Within r2SCAN meta-GGA, tetragonal In2Ag2SnSb (space group P4mm) is found to have a calculated energy gap of 0.0 eV.
PdGe (space group P4/nmm) was studied in optB88-vdW, where its volume equals 17 A^3/atom. Experiment gives PdGe (Pnma) a volume of 15.75 Å³/atom (diffraction).
Within r2SCAN meta-GGA, CoAg5 (space group P4/mmm) is found to have a theoretical density of 10.14 g/cc, a ⟨dNN⟩ of 2.784 Å, an a-axis lattice constant of 2.831 Å, a unit-cell parameter c of 12.23 Å and a mean distance between the silver site and the 12 closest atoms of 2.865 Å.
rhombohedral ordered GaP0.8As0.2 (space group R3m) was studied in GFN1-xTB (tight binding), where its volume equals 23 A^3/atom.
Within DFT (PBEsol), tetragonal TiAl (space group P4/mmm) (using the MnAl cell parameters) is found to have a ⟨dNN⟩ of 2.524 Å and a mean distance between the titanium site and the 14 closest atoms of 2.691 Å.
Within DFT (PBEsol), tetragonal Cs2NiO2 (space group I4/mmm) is found to have a volume of 25 A^3/atom.
cubic MgIn5O8 (space group F-43m) was studied in BLYP (remark: doubtful: it includes the strain energy of another functional's geometry), where its E_f equals -1.7 eV atom⁻¹.
Within HSE06 hybrid DFT, tetragonal AgNiGaAl (space group P4mm) is found to have a Debye temperature from elastic wave velocities of 316.9 K.
Within DFT (PBEsol), monoclinic Ga4Sn (space group C2/m) is found to have an E_f of 0.0 eV atom⁻¹.
Within r2SCAN meta-GGA, Hg4SSeTe2 (space group I-42m) (+2.4% uniaxial strain along [110]) is found to have a volume of 32 A^3/atom.
cubic ordered MgS0.25Se0.75 (space group Pm-3m) ([001] axis strained uniaxially by -0.5%) was studied in HSE06 hybrid DFT, where its calculated energy gap equals 2.8 eV.
Within DD-r2SCANH, orthorhombic ordered Ga0.4Al0.6P0.6As0.4 (space group Imm2) (using the Ga2Al3P3Sb2 cell parameters) is found to have a calculated energy gap of 2.3 eV.
tetragonal Pt4NiHg (space group P4/mmm) was studied in SevenNet-0 (machine-learned potential), where its highest zone-center phonon frequency of the computed cell equals 207.1 1/cm.
cubic Ca2AuBi (space group Fm-3m) (-2.25% biaxial strain in (001), no Poisson relaxation) was studied in SOGGA (remark: without LO-TO splitting), where its top zone-centre optical mode equals 194 1/cm.
Within DFT (PBEsol), rhombohedral In2PbI6 (space group R3) is found to have a modulus of rigidity (Hill average) of 3.79 GPa, a modulus of elasticity (Hill average) of 10.25 GPa, a second-order elastic constant C11 of 16.44 GPa, a second-order elastic constant C12 of 10.71 GPa and a second-order elastic constant C13 of 8.08 GPa.
Within r2SCAN+rVV10, MgZnGe2As4 (space group Pc) is found to have an E_f of -0.3 eV atom⁻¹.